First-principles data

Calculations on CdHgS2 in P-4m2 (-0.75% biaxial strain in the (001) plane) with MACE-MPA-0 (machine-learned potential) yield a lowest zone-centre optic mode frequency (negative when imaginary) of 32.21 cm⁻¹.

With DFT-PBEsol, we obtain for LiZnPTe4 in I-4 an elastic tensor component C13 of 16.28 GPa, an elastic tensor component C33 of 23.94 GPa, an elastic tensor component C44 of 11.73 GPa, a Voigt-Reuss-Hill Poisson ratio ν_VRH of 0.322, a v_L (polycrystal) of 2.506 km s⁻¹ and a transverse elastic wave velocity in the polycrystal of 1.285 km s⁻¹.

With HSE06@PBE, we obtain for CdZnS2 in R3m a computed lowest direct bandgap of 2.371 eV.

With DFT-PBE, we obtain for InB5N6 in Cm (remark: doubtful: it includes the strain energy of another functional's geometry) a ΔH_f of -0.68 eV per atom.

Calculations on R8 Si (+1% uniaxial strain along [0001], other dimensions held) with DFT-PBE yield a mean nearest-neighbour (NN) spacing of 2.371 Å, a shortest Si–neighbor distance in the first coordination shell of 2.365 Å and a distance from silicon to the furthest atom in its first coordination sphere of 2.427 Å.

With DFT-PBE, we obtain for WC-type WN (at 8 GPa) a dilatation ΔV/V of -2.027 %.

With PET-OMat-S (machine-learned potential), we obtain for RuCoSi2 in P21 (+2.4% shear strain between [010] and [100]) an energy difference ΔE with respect to the unstrained lattice of 2.366 meV atom⁻¹ and a σ_shear of 2.593 GPa.

With DFT-PBEsol, we obtain for cubic CsPbF3 in Pm-3m (+1.5% uniaxial strain along [001]) a density of 5.890 g/cm3, a mean nearest-neighbour (NN) spacing of 2.603 Å, a shortest Pb–neighbor distance in the first coordination shell of 2.396 Å, a distance from lead to the furthest atom in its first coordination sphere of 2.438 Å and an average lateral strain of -0.262 %. As measured, unstrained CsPbF3 (Pm-3m) has a density of 6 g/cm³.

With MACE-MPA-0 (machine-learned potential), we obtain for FeNi3B4 in Cm a V/N of 7.9 Å3/atom.

With SevenNet-0 (machine-learned potential), we obtain for ScInSi2O7 in C2/m a transverse elastic wave velocity in the polycrystal of 3.877 km s⁻¹ and a θ_D from elastic constants of 562.5 K.

Calculations on Pb6OTe5 in C2/m (+2.4% biaxial strain in the (001) plane) with DFT-PBE yield a distance from oxygen to the furthest atom in its first coordination sphere of 2.231 Å and an ε_zz (z normal to the (001) plane) of -1.253 %.

With DFT (LDA), we obtain for Sr2HfZrO6 in Amm2 a density of 6.578 g/cm3, a mean nearest-neighbour (NN) spacing of 2.136 Å, a lattice parameter along the a axis of 8.156 Å, a cell length b of 5.764 Å, a length of lattice vector c of 5.810 Å and a mean distance d_avg of the 4 nearest atoms from the Zr site of 2.034 Å.

With DFT (LDA), we obtain for ZnCd3Te4 in P-43m (-3.6% uniaxial strain along [110]) a V/N of 31.1 Å3/atom.

With DFT-PBEsol, we obtain for Al2SiO5 in Cmcm a V/N of 9.3 Å3/atom. In experiments on Al2SiO5 (P-1), the volume is 9.17 Å³/atom (diffraction).

With PET-OMat-S (machine-learned potential), we obtain for Mo2Ti2Si3Ge in Pm a lowest zone-centre optic mode frequency (negative when imaginary) of 82.87 cm⁻¹.

Calculations on Sr2SnTiO6 in P4/mmm (at 3 GPa) with DFT-PBEsol yield a lattice parameter along the a axis of 5.588 Å, a length of lattice vector c of 3.966 Å, a density of 5.870 g/cm3 and a mean nearest-neighbour (NN) spacing of 2.118 Å.

With DFT-PBE, we obtain for BeCdZnS3 in P3m1 a ΔH_f of -0.73 eV per atom.

With PBE+D3(BJ), we obtain for Bi2Ga2Al2S9 in Pbam a hole effective mass (harmonic mean over directions) of 1.954 m_e.

Calculations on InAlN2 in P3m1 with DFT (r2SCAN) yield a V/N of 12.9 Å3/atom.

With DFT (r2SCAN), we obtain for IrCoAl2 in Fm-3m a lowest zone-centre optic mode frequency (negative when imaginary) of 212.4 cm⁻¹.

With DFT (r2SCAN), we obtain for Cu3TaSe4 in P-43m a computed lowest direct bandgap of 2.236 eV.

With DFT (r2SCAN), we obtain for V2GeO4F2 in Pnma (-2% biaxial strain in the (100) plane) a lattice parameter along the a axis of 9.548 Å, a cell length b of 8.686 Å, a length of lattice vector c of 4.825 Å, a density of 4.590 g/cm3, a mean nearest-neighbour (NN) spacing of 1.839 Å and a shortest V–neighbor distance in the first coordination shell of 1.945 Å. When V2GeO4F2 (Pnma) is measured, a = 9.336, b = 8.898, c = 4.912 Å (diffraction, on the paper's own axes).

With DFT-PBE, we obtain for rutile-type RuO2 a DOS near E_F (about ±0.2 eV) of 0.572 states/eV per atom.

Calculations on Pb4GeSeTe4 in R3m (-0.8% biaxial strain in the (0001) plane) with GFN1-xTB (tight binding) yield a V/N of 28.6 Å3/atom.

Calculations on Y2Sc3N5 in R-3m with PET-OMat-S (machine-learned potential) yield a V/N of 12.8 Å3/atom.

Calculations on NbPF in P-6m2 with DFT (r2SCAN) (remark: doubtful: it includes the strain energy of another functional's geometry) yield a ΔH_f of -1.11 eV per atom.

Calculations on Ba3CaTa2O9 in P63/mmc with HSE06@PBE yield a computed electronic band gap of 5.43 eV.

Calculations on InGaTe2 in I4/mcm (+3.6% biaxial strain in the (001) plane, other dimensions held) with DFT (r2SCAN) yield a computed lowest direct bandgap of 0.381 eV.

Calculations on Pb3Si5 in Amm2 with MACE-MPA-0 (machine-learned potential) yield a ΔH_f of 0.34 eV per atom.

Calculations on Ta4VCr2N7 in C2/m with DFT-PBEsol (remark: doubtful) yield a ΔH_f of -0.96 eV per atom.

Calculations on Hg3PO4Cl in P213 with DFT-PBEsol yield a V/N of 16.1 Å3/atom. Experiment gives it a volume of 15.83 Å³/atom (diffraction).

With vdW-DF-cx, we obtain for RbBiO3 in Pm-3m a computed electronic band gap of 0.00 eV.